Simulation summary

Compound & Space group & System & Method & Remark & Result & lab value \\
\hline
VZr$_2$HfN$_4$ & #99 & -1% biaxial strain in the (001) plane & MACE-MPA-0 (machine-learned potential) & - & volume 11 Å³/atom & - \\
CGeSi14 & P-42m & - & GFN1-xTB (tight binding) & - & elastic constant C44 61.02 GPa & - \\
Sc7AlN8 & C2/m & -1.2% uniaxial strain along [100] & PBEsol & - & energy relative to the unstrained cell 1.887 meV/atom; uniaxial stress, positive in tension -4.538 GPa & - \\
half-Heusler SnNiHf & - & -4.5% uniaxial strain along [111] & PET-MAD-S 1.6 (machine-learned potential) & - & lowest optical phonon at the zone centre (negative if imaginary) 175.3 cm⁻¹ & - \\
Ag$_2$NaPS$_4$ & #121 & -3.6% uniaxial strain along [001] & LDA & - & volume 21 Å³/atom & - \\
NiPdCoFe & #47 & - & PBEsol & - & magnetic moment 1.4 μB/atom & Fe0.25Co0.25Ni0.25Pd0.25 (alloy, Fm-3m): saturation moment per atom = 1.458 μB (50 K, isothermal magnetization curve) \\
HfSnPb$_2$O$_6$ & #99 & - & r2SCAN+rVV10 & doubtful: it includes the strain energy of another functional's geometry & energy relative to the P4/mmm structure -17.90 meV/atom & - \\
SnZn$_2$GeN$_4$ & #7 & - & PBE & - & bulk modulus 146 GPa & - \\